DFT results

Within HSE06+D3, BSH in P21/m (on the lattice of BSF) is found to have a lowest zone-center optical phonon frequency (negative if imaginary) of 54.53 1/cm.

When CN2Zn (I-42d) is measured, the volume is 13.16 Å³/atom (293 K, diffraction). Within DFT (r2SCAN), CN2Zn in R-3m, #166 is found to have a V/N of 11 Å3/atom.

AlTiW in I4mm, #107 was studied in DFT (LDA), where its density of states within about 0.2 eV of the Fermi energy equals 1.040 states/eV per atom and its Fermi-surface average of v_F equals 2.392 10⁵ m/s.

Within DFT-PBEsol, AlV in Cmmm, #65 is found to have a polycrystalline shear wave velocity of 4.221 km s⁻¹ and a θ_D from the mean sound velocity of 582.4 K.

Within DFT-PBEsol, Cl6K2S in Fm-3m, #225 is found to have a ρ of 2.391 g/cm^3, an average nearest-neighbor distance ⟨d_NN⟩ of 2.553 Å, a cell length a of 9.645 Å and a mean bond length between the K site and its 12 nearest neighbours of 3.412 Å.

Al3As2CuSe2 in P-4m2, #115 was studied in DFT (r2SCAN) (remark: without LO-TO splitting), where its maximum zone-center phonon frequency (no LO-TO splitting) equals 404 1/cm.

Within DFT-PBEsol, Ga3Mg in P4/mmm, #123 (remark: without LO-TO splitting) is found to have a maximum zone-center phonon frequency (no LO-TO splitting) of 230 1/cm.

When AgGaSe2 (I-42d) is measured, the highest zone-centre phonon is 254.8 cm⁻¹ (Raman scattering). Within DFT-PBEsol, AgGaSe2 in R-3m, #166 (remark: without LO-TO splitting) is found to have a maximum zone-center phonon frequency (no LO-TO splitting) of 196 1/cm.

Within DFT (r2SCAN), Ag3Al5 in Cmm2, #35 is found to have a cell length a of 5.779 Å, a cell parameter along the b axis of 7.988 Å, a c-axis lattice parameter of 5.687 Å, a ρ of 5.801 g/cm^3 and an average nearest-neighbor distance ⟨d_NN⟩ of 2.787 Å.

Within DFT-PBEsol, H6LuNaRu in F-43m, #216 (remark: without LO-TO splitting) is found to have a maximum zone-center phonon frequency (no LO-TO splitting) of 1869 1/cm.

Within PET-OMAD-S+D3(BJ) (machine-learned potential), AlCuInLiS2Te2 in P1, #1 is found to have a V/N of 23 Å3/atom.

CdGaPSe in R3m, #160 was studied in r2SCAN+SOC, where its V/N equals 24 Å3/atom.

Within DFT (r2SCAN), C2SiTi in P-4m2, #115 (pressurized to 5 GPa) (remark: doubtful: two programs disagree under PBEsol) is found to have a lattice contribution to the c-axis thermal conductivity at 300 K of 63.97 W/m-K.

Within hybrid DFT (HSE06), InGaSb2 in P4/nmm is found to have a V/N of 26 Å3/atom.

Within MACE-MPA-0 (machine-learned potential), Cu2RbS4V in Ama2, #40 (strained +4.5% in shear between [100] and [010]) is found to have a strain energy of 0.987 meV atom⁻¹ and a shear stress of 0.283 GPa.

Te2V3 in I4/mmm, #139 was studied in HSE06+D3(BJ), where its density of states within about 0.2 eV of the Fermi energy equals 0.391 states/eV per atom, its VRH shear modulus G equals 31.23 GPa, its Hill Young's modulus E_H equals 83.81 GPa, its C11 equals 192.9 GPa, its C12 equals 86.05 GPa and its C13 equals 31.76 GPa.

Ag2Br6PbSn in Cm, #8 (+2% biaxial strain parallel to (001)) was studied in hybrid DFT (HSE06), where its theoretical lowest direct band-gap energy E_dir equals 3.716 eV.

Within DFT (r2SCAN), Ta3WMo2 in P4/mmm (remark: without LO-TO splitting) is found to have a maximum zone-center phonon frequency (no LO-TO splitting) of 231 1/cm.

Within hybrid DFT (HSE06), CPb2 in I-4m2, #119 (remark: without LO-TO splitting) is found to have a maximum zone-center phonon frequency (no LO-TO splitting) of 542 1/cm.

Experimentally, AgTi (P4/mmm) has a volume of 17.17 Å³/atom (diffraction). AgTi in P4/mmm, #123 was studied in DFT-PBEsol, where its V/N equals 16 Å3/atom.

Within PET-OMAD-S (machine-learned potential), Ga2SiSnSr3 in Imm2, #44 (strained +1.5% in shear between [001] and [100]) is found to have a strain energy of 0.521 meV atom⁻¹ and a shear stress of 0.394 GPa.

NaPZn in P-6m2, #187 was studied in AM05, where its lowest zone-center optical phonon frequency (negative if imaginary) equals 112.6 1/cm.

Within optB88-vdW, Ba2O6TiZr in Fm-3m, #225 (uniaxial strain ε = +1.5% along [111]) is found to have a theoretical lowest direct band-gap energy E_dir of 2.191 eV.

LuLiSSe in R-3m was studied in DFT-PBEsol, where its θ_D from the mean sound velocity equals 219.2 K.